First-principles data

Ba2MgRuO6 (Fm-3m), Fe substitutional on Mg (Fe_Mg), 1 out of 4
functional: r²SCAN
remark: not the ground state; doubtful
ΔE_sub: 1.85 eV

Mg6Pt2Ag (P-3m1), (10-11) slab, 14.4 Å thick film
functional: optPBE-vdW
average DOS within approximately ±0.2 eV of the Fermi level: 0.413 states/eV per atom

Mg4Sc5Al (P4/mmm)
functional: r²SCAN
average DOS within approximately ±0.4 eV of the Fermi level: 0.873 states/eV per atom

Zr3GeS2Se6 (P1)
functional: LDA (VWN)
remark: doubtful: it includes the strain energy of another functional's geometry
energy relative to the composition-weighted average of Zr2SSe3 and Ge2SSe3 in their P-1 forms: 54.05 meV per atom

GaAl4As5 (I-4m2)
functional: r2SCAN+D4
enthalpy of formation: -0.58 eV per atom

SrSnO3 (R-3c), Ag substitutional on Sr (Ag_Sr), with 25% silver
functional: HSE06
remark: doubtful: the cells may differ in a second way, such as a distortion that only some of them made, so their differences needn't come from the stated change
theoretical largest energy gap near the Fermi level: 1.744 eV
theoretical HOMO-LUMO energy gap ΔE_HL: 1.744 eV
maximum spin magnetic moment on a single atom: 0.379 μ_B
experiment: undoped SrSnO3 (Pnma): band gap = 3.9 eV (powder, 295 K, UV-Vis-NIR reflectance)

WPd4Au (Pmmm), Ni substitutional on Pd (Ni_Pd) (next to 4 Au, 7 Pd and 1 W), 1 out of 24
functional: PBEsol
average DOS within approximately ±0.4 eV of the Fermi level: 0.614 states/eV per atom

In5GaN2As4 (Cm)
functional: r²SCAN
average nearest-neighbor distance for indium atoms: 2.310 Å